rhombohedral Na2Ba6TaBiO12 (space group R-3) by MACE-MPA-0+D3(BJ) (machine-learned potential) => elastic constant C44 39.13 GPa
tetragonal ordered Mg0.5Cd0.5Te (space group I-42d) by SevenNet-l3i5+D3(BJ) (machine-learned potential) => elastic constant C44 16.34 GPa
rhombohedral Mg2GeSiO6 (space group R3) by rigid-ion Morse (force field) => elastic constant C44 63.83 GPa
Ni2NCl (space group P-4m2) by PET-OMAD-S (machine-learned potential) => elastic constant C44 0.87 GPa, Poisson's ratio (Hill average) 0.429
GaAlBi2 (space group P-4m2) by DFT-PBE (remark: doubtful) => elastic constant C44 19.30 GPa, Poisson's ratio (Hill average) 0.313, longitudinal speed of sound in a polycrystal 3.020 km/s, transverse speed of sound in a polycrystal 1.575 km/s, elastic Debye temperature 162.8 K
trigonal ordered Ga0.5Al0.5As (space group P3m1) by SevenNet-l3i5+D3(BJ) (machine-learned potential) => elastic constant C44 22.51 GPa, Poisson's ratio (Hill average) 0.319, Vickers hardness (empirical estimate) 4.183 GPa, longitudinal speed of sound in a polycrystal 4.824 km/s, transverse speed of sound in a polycrystal 2.487 km/s, elastic Debye temperature 292.2 K
rhombohedral ordered GeS0.4Se0.6 (space group R-3m) by PET-OMat-S (machine-learned potential) => elastic constant C44 49.44 GPa
tetragonal Sc2AlN3 (space group P4/mmm) by DFT-PBEsol => elastic constant C44 187.2 GPa, Poisson's ratio (Hill average) 0.191, longitudinal speed of sound in a polycrystal 10.25 km/s, transverse speed of sound in a polycrystal 6.336 km/s, elastic Debye temperature 955.0 K
wurtzite InSb (space group P63mc), started as Cmc21 by PBE+D4 (remark: doubtful) => elastic constant C44 15.09 GPa, Poisson's ratio (Hill average) 0.312, Vickers hardness (empirical estimate) 2.723 GPa, longitudinal speed of sound in a polycrystal 3.429 km/s, transverse speed of sound in a polycrystal 1.792 km/s, elastic Debye temperature 182.5 K [experimental value: InSb (F-43m): Poisson's ratio = 0.298 (isotropic average of measured elastic constants), longitudinal speed of sound = 3.59 km/s (293 K), transverse speed of sound = 1.91 km/s (293 K); InSb (zincblende, F-43m): Knoop hardness = 223 kgf/mm² (300 K), Debye temperature = 200 K (0 K)]
trigonal CuRhAl (space group P3m1) by MACE-MPA-0 (machine-learned potential) => elastic constant C44 53.25 GPa, Poisson's ratio (Hill average) 0.323, longitudinal speed of sound in a polycrystal 5.178 km/s, transverse speed of sound in a polycrystal 2.649 km/s, elastic Debye temperature 369.7 K
tetragonal Co2PtNi9 (space group P4/mmm) by EAM (force field) => elastic constant C44 114.3 GPa, Poisson's ratio (Hill average) 0.323, longitudinal speed of sound in a polycrystal 5.271 km/s, transverse speed of sound in a polycrystal 2.698 km/s, elastic Debye temperature 403.4 K
rhombohedral MgAl4 (space group R-3m) by PET-OMat-S (machine-learned potential) => elastic constant C44 31.02 GPa
trigonal Eu3STe2 (space group P-3m1) by DFT-PBE => elastic constant C44 37.52 GPa, largest spin moment on one atom 6.817 μB, Poisson's ratio (Hill average) 0.215, longitudinal speed of sound in a polycrystal 3.365 km/s, transverse speed of sound in a polycrystal 2.027 km/s, elastic Debye temperature 211.7 K
tetragonal Na4BaS2Br2 (space group P4/mmm) by DFT-PBEsol (remark: doubtful: the cell is unstable against strain in DFT) => elastic constant C44 4.72 GPa, Poisson's ratio (Hill average) 0.346, longitudinal speed of sound in a polycrystal 3.422 km/s, transverse speed of sound in a polycrystal 1.659 km/s, elastic Debye temperature 176.5 K
tetragonal BaZnSbF (space group P4/nmm) by PET-MAD-S 1.6+D3(BJ) (machine-learned potential) => elastic constant C44 30.44 GPa, Poisson's ratio (Hill average) 0.267, longitudinal speed of sound in a polycrystal 3.669 km/s, transverse speed of sound in a polycrystal 2.070 km/s, elastic Debye temperature 239.0 K
rhombohedral BiSbSe3 (space group R3m) by SevenNet-l3i5+D3(BJ) (machine-learned potential) => elastic constant C44 23.92 GPa
rhombohedral TiMo2Ni9 (space group R3m) by PET-OMat-S (machine-learned potential) => elastic constant C44 66.88 GPa
Sn (space group P6/mmm) by PET-OMAD-S (machine-learned potential) => elastic constant C44 17.76 GPa, Poisson's ratio (Hill average) 0.284, longitudinal speed of sound in a polycrystal 3.536 km/s, transverse speed of sound in a polycrystal 1.943 km/s, elastic Debye temperature 215.6 K [experimental value: Sn (I41/amd): Poisson's ratio = 0.36, longitudinal speed of sound = 3.32 km/s (298 K), transverse speed of sound = 1.67 km/s (polycrystal, 295 K); Sn (white, I41/amd): Debye temperature = 195 K (calorimetric, low-temperature limit)]
MgZn4O5 (space group R3m) by SevenNet-0 (machine-learned potential) => elastic constant C44 33.16 GPa, Poisson's ratio (Hill average) 0.361, longitudinal speed of sound in a polycrystal 6.016 km/s, transverse speed of sound in a polycrystal 2.804 km/s, elastic Debye temperature 406.2 K
rhombohedral B5P3Sb2 (space group R3m) by PET-OMAD-S (machine-learned potential) => elastic constant C44 82.99 GPa, Poisson's ratio (Hill average) 0.213, Vickers hardness (empirical estimate) 14.40 GPa, longitudinal speed of sound in a polycrystal 7.503 km/s, transverse speed of sound in a polycrystal 4.530 km/s, elastic Debye temperature 619.3 K
cubic CuRu (space group Pm-3m) by DFT-PBE => elastic constant C44 168.4 GPa, Poisson's ratio (Hill average) 0.367
hexagonal close-packed magnesium metal, initial structure: hcp by PET-OMat-S (machine-learned potential) => elastic constant C44 18.83 GPa, energy relative to the P63/mmc structure -6.12 meV/atom, Poisson's ratio (Hill average) 0.241, longitudinal speed of sound in a polycrystal 5.691 km/s, transverse speed of sound in a polycrystal 3.325 km/s, elastic Debye temperature 387.9 K [experimental value: C44 = 16.4 GPa (hcp, single crystal), Poisson's ratio = 0.291 (293 K, isotropic aggregate), longitudinal speed of sound = 5.78 km/s (polycrystal, 293 K), transverse speed of sound = 3165 m/s (polycrystal), Debye temperature = 400 K (calorimetric, low-temperature limit)]
trigonal TaWC (space group P3m1) by PET-OMat-S (machine-learned potential) => elastic constant C44 113.3 GPa, Poisson's ratio (Hill average) 0.297, longitudinal speed of sound in a polycrystal 5.279 km/s, transverse speed of sound in a polycrystal 2.837 km/s, elastic Debye temperature 398.2 K
rhombohedral LaScB2S6 (space group R-3) by PET-OMat-S+D3(BJ) (machine-learned potential) => elastic constant C44 12.06 GPa, Poisson's ratio (Hill average) 0.419, longitudinal speed of sound in a polycrystal 5.162 km/s, transverse speed of sound in a polycrystal 1.922 km/s, elastic Debye temperature 233.6 K